1. hafnium tin sulfide (Hf2Sn3S10) (space group P-3m1): HSE06+D3(BJ) calculated electronic band gap 1.96 eV
2. CTe2 (space group Pbcn), -0.8% biaxial strain in the (001) plane: HSEsol calculated electronic band gap 1.46 eV
3. rock-salt HfN (space group Fm-3m): GW (G0W0@PBE) calculated electronic band gap 0.00 eV; vs experiment: band gap = 0 eV (a metal, no gap)
4. Cd2Mg6S5Te3 (space group P3m1), -1% biaxial strain in the (0001) plane: HSE06 calculated electronic band gap 1.31 eV